Computed values

HfTi3Si8 (space group Amm2) by optB88-vdW -> volume 15.3 Å³/atom
rhombohedral hafnium zirconium oxide Hf$_{2}$Zr$_{3}$O$_{10}$ (space group R$\bar{3}$m, No. 166), under 2 GPa pressure by GGA-PBEsol -> volume 10.6 Å³/atom
monoclinic HfZr$_{4}$C$_{2}$N$_{3}$ (space group Cm, No. 8), -2.4% biaxial (001) strain at constant perpendicular cell length by GGA-PBE -> density of states within about 0.2 eV of the Fermi level 0.239 states/eV per atom, energy relative to the unstrained cell 28.64 meV/atom, mean in-plane stress, positive in tension -16.37 GPa
monoclinic indium manganese oxide InMn$_{7}$O$_{12}$ (space group C2/m, No. 12) by PBE+U -> formation energy -1.90 eV/atom
tetragonal HfZrO$_{4}$ (hafnium zirconate) (space group P$\bar{4}$m2, No. 115), under 12 GPa pressure by r²SCAN -> calculated smallest direct gap 4.999 eV
SrGe2O5 (space group P-1) by HSE06@PBE -> calculated smallest direct gap 4.266 eV
Zr$_{2}$Se$_{3}$S, ultrathin sheet, in-plane strain: -3%, biaxial by DFT-LDA -> energy relative to the unstrained cell 20.55 meV/atom, mean in-plane stress, positive in tension -2.700 N/m
Ru2FeNi (space group C2/m), -2.4% biaxial strain in the (001) plane by MACE-MPA-0 (machine-learned potential) -> volume 12.5 Å³/atom
tetragonal WO$_{3}$ (tungstia) (space group P$\bar{4}$2$_{1}$m, No. 113), (001)-plane biaxial strain: -2% by GGA-PBE -> volume 14.2 Å³/atom [measured: unstrained WO3 (P21/c): volume 13.24 Å³/atom (diffraction)]
orthorhombic NiSeO$_{3}$ (nickel(II) selenite) (space group Pnma, No. 62) by r²SCAN -> magnetic moment 0.00 μB/atom
rhombohedral Ti-Al-Nb-Co compound TiAl$_{2}$NbCo$_{8}$ (space group R3m, No. 160) by GGA-PBEsol -> formation energy -0.25 eV/atom
orthorhombic CuAlAsBr (space group I2$_{1}$2$_{1}$2$_{1}$, No. 24) by GGA-PBE -> electron effective mass 0.17 m_e
MgSc6HfO12 (space group C2), -1% biaxial strain in the (001) plane by GGA-PBE -> lattice constant a 11.59 Å, lattice constant b 9.071 Å, lattice constant c 5.843 Å, density 3.913 g/cm³, mean distance to the nearest neighbour 1.989 Å, shortest distance from Mg to its first shell of neighbours 2.122 Å
monoclinic niobium tin sulfide NbSnS$_{4}$ (space group P2/m, No. 10), same cell size and shape as VSnS$_{4}$ by PBE+D3(BJ) -> density of states within about 0.4 eV of the Fermi level 0.351 states/eV per atom
orthorhombic Hf-Zr compound Hf$_{3}$Zr (space group Pmm2, No. 25), under 2 GPa pressure by r²SCAN+SOC -> calculated band gap 0.00 eV
hexagonal NiTe (nickel monotelluride) (space group P6$_{3}$/mmc, No. 194), same cell size and shape as TiTe by GGA-PBE -> largest spin moment on one atom 0.000 μB